Simulation summary

Compound  Symmetry  System  Theory  Remark  me* [m_e]  observed
3R-MoSe₂  -  +1% [0001] uniaxial strain  LDA (VWN)  -  0.57  MoSe2 (1H monolayer, P63/mmc): electron mass = 0.8 m_e (monolayer, temperature dependence of Shubnikov-de Haas oscillation amplitude)
hexagonal BiSF  P6₃mc, hexagonal  -  rev-vdW-DF2  doubtful  0.41  -
trigonal Al₃In₃P₄As₂  P3m1, trigonal  +3% equibiaxial strain in (0001), other strain components zero  PBEsol+D3  -  0.07  -
chalcopyrite CdSiAs₂  I4̄2d, tetragonal  +2% [001] uniaxial strain  HSE06 hybrid DFT  -  0.08  -
wurtzite GaAs  P6₃mc, hexagonal  -1.5% biaxial strain parallel to (112̄0)  HSE06 hybrid DFT  doubtful: two programs disagree under PBEsol  0.15  unstrained GaAs (zincblende, F-43m): electron mass = 0.066 m_e (300 K)
trigonal Cd₅MgS₅Se  P3m1, trigonal  -  DFT-LDA  -  0.10  -
tetragonal SnIn₂MgN₄  I4̄2m, tetragonal  -  DFT (PBEsol)  -  0.05  -
tetragonal ordered PbSn₀.₅Si₀.₅P₂  I4̄, tetragonal  -  r2SCAN meta-GGA  doubtful: the gap is so narrow that the bands may be inverted  0.34  -
half-Heusler PbPtZr  -  -  DFT (PBEsol)  -  0.78  -
monoclinic Al₂Si₂O₇  P2₁/m, monoclinic  -  r2SCAN meta-GGA  -  0.44  -
MgGeO3  P21/m  at 1 GPa  rev-vdW-DF2  -  0.37  -
SiSb4Te7  P-3m1  -  r2SCAN+rVV10  doubtful: the gap is so narrow that the bands may be inverted  0.10  -
BaCdTiSe4  P21/m  +1% biaxial strain in the (100) plane  r2SCAN meta-GGA  doubtful  1.64  -
monoclinic CdAg₂Cl₄  C2/m, monoclinic  in the K₂CdCl₄ lattice  PBEsol+D3(BJ)  -  0.42  -
alpha-SnSe  Pnma  +3.6% shear strain between [100] and [010]  r2SCAN+rVV10  -  0.19  -
γ-TeO₂  P2₁2₁2₁, orthorhombic  -  SG4  -  0.59  -
anticotunnite Li₂O  -  -0.75% [001] uniaxial strain  HSE06 hybrid DFT  doubtful: the differences between the cells may be largely numerical noise or rounding  0.77  -
ZnS  P63mc  +2.25% uniaxial strain along [1-100], other dimensions held  DFT (PBEsol)  -  0.16  unstrained ZnS (hexagonal (C6v)): electron mass = 0.28 m_e (single crystal)
RbLi2BrCl2  Immm  +1.6% uniaxial strain along [010], other dimensions held  r2SCAN+rVV10  -  0.40  -
orthorhombic Al₂MgSe₄  Aem2, orthorhombic  -  DFT-LDA  -  0.22  -
triclinic C₂₂H₃₂Se₄  P1̄, triclinic  -  r2SCAN+D3(BJ)  doubtful  5.81  -
monoclinic Sr₂CPNIBr  Pm, monoclinic  -  GLLB-SC  doubtful  2.35  -
trigonal Ca₂TeF₂  P3̄m1, trigonal  -  r2SCAN+SOC  -  0.55  -
cubic Sr₂NCl  Fd3̄m, cubic  -  HSE06 hybrid DFT  -  0.46  -
triclinic ordered Hf₀.₁₂₅Ti₀.₈₇₅O₂  P1, triclinic  +1% [001] uniaxial strain  DFT (PBEsol)  -  1.75  -
hexagonal La₂O₃  -  +3.6% [0001]/[11̄00] shear strain  HSE06 hybrid DFT  -  1.00  -
orthorhombic Cd₃STe₂  Imm2, orthorhombic  in the Hg₃STe₂ lattice  EV93  -  0.13  -
tetragonal AgLuS₂  I4₁md, tetragonal  at a pressure of 3 GPa  mBEEF  -  0.30  -
orthorhombic AlGa₂N₂P  Imm2, orthorhombic  -  r2SCAN meta-GGA  -  0.18  -
cubic K2TeBr6  Fm-3m  -3% uniaxial strain along [001], other dimensions held  DFT (PBEsol)  -  0.32  -
orthorhombic C₃H₇NO₂S  P2₁2₁2₁, orthorhombic  -  r2SCAN+D3(BJ)  -  2.42  -
cubic GaKFr₂Cl₆  Fm3̄m, cubic  -  r2SCAN meta-GGA  -  0.57  -